* WAlO4 (Cmmm), ε_biax = -2% in the (001) plane: r²SCAN-L volume 9.7 Å³/atom; vs experimental value: unstrained WAlO4 (C2/m): volume 9.78 Å³/atom (diffraction)
* IrB (P-6m2): optB88-vdW volume 11.1 Å³/atom
* InB4P4Sb (I-4): vdW-DF-cx volume 15.3 Å³/atom
* ordered In0.5Al0.5S (Pnma): PET-OMat-S (machine-learned potential) volume 25.3 Å³/atom
* NaHg2GaTe4 (I-42m): r2SCAN meta-GGA volume 34.9 Å³/atom
* NbRuAs (F-43m): PET-OMAD-S (machine-learned potential) volume 17.2 Å³/atom
* InAl4N2P3 (R3m): SOGGA11 volume 17.2 Å³/atom
* MoBr6 (P-31m), under an applied pressure of 1.5 GPa: PET-MAD-S 1.6+D3(BJ) (machine-learned potential) volume 26.7 Å³/atom
* ordered PbSbO2I0.5Br0.5 (Pm): AM05 volume 23.4 Å³/atom
* V2Co3 (I4/mmm): DFT-LDA volume 10.7 Å³/atom
* RbTlCuAuI4 (C2), uniaxial strain ∥ [100]: -0.5%: HSE12s volume 42.1 Å³/atom
* Sr3Sc2O7 (I4/mmm): optB86b-vdW volume 14.5 Å³/atom
* Cd4Zn2S3Se3 (P3m1): GGA-PBEsol volume 24.4 Å³/atom
* In5P2Bi3 (I-4m2): HISS volume 32.0 Å³/atom
* rhombohedral KNbO3 (R3m): r²SCAN0 volume 12.7 Å³/atom; vs experimental value: KNbO3 (P4mm): volume 12.98 Å³/atom (diffraction)
* Zn6S5Te (Cm), -1% uniaxial strain along [010]: GGA-PBEsol volume 20.5 Å³/atom
* Ge3Sn6C (R3m), under an applied pressure of 1.5 GPa: PET-OMAD-S (machine-learned potential) volume 26.3 Å³/atom
* AlB2-type TiB2: DFT-LDA volume 8.2 Å³/atom; vs experimental value: volume 8.55 Å³/atom (diffraction)
* Hf2Ti2CN3 (Pmmm): r2SCAN meta-GGA volume 10.8 Å³/atom
* YRh2Ga2 (Fmmm): r2SCAN meta-GGA volume 17.6 Å³/atom
* wurtzite AlSb: r2SCAN meta-GGA volume 29.5 Å³/atom; vs experimental value: AlSb (F-43m): volume 28.86 Å³/atom (diffraction)
* CaMgTl2Br3Cl3 (P1): r2SCAN meta-GGA (remark: doubtful: the cells may differ in a second way, such as a distortion that only some of them made, so their differences needn't come from the stated change) volume 29.0 Å³/atom
* Sc2Si2Se7 (C2/m): MACE-MPA-0 (machine-learned potential) volume 27.3 Å³/atom
* ordered W0.75Mo0.25S2 (Pmm2): PET-OMAD-S+D3(BJ) (machine-learned potential) volume 16.5 Å³/atom
* HfVSi2O7 (C2), under an applied pressure of 4.5 GPa: BEEF-vdW volume 11.6 Å³/atom
* Sn2SiGe5 (Cm): GFN1-xTB (tight binding) volume 25.6 Å³/atom
* LiBa2TiO6 (Fm-3m): r²SCAN+rVV10 (remark: doubtful) volume 13.1 Å³/atom
* Ti3S2Se4 (P3m1): BEEF-vdW volume 23.0 Å³/atom
* Y3Hg2Ga (P4/mmm): HSE06 hybrid DFT volume 24.7 Å³/atom
* LaRh (P21/m): r2SCAN meta-GGA volume 23.6 Å³/atom
* Zr2PdSb3 (P-4m2), ε_biax = +3% in the (001) plane: SCAN volume 22.8 Å³/atom
* Cs2BrIF2 (I4mm): PET-MAD-S 1.6 (machine-learned potential) volume 32.8 Å³/atom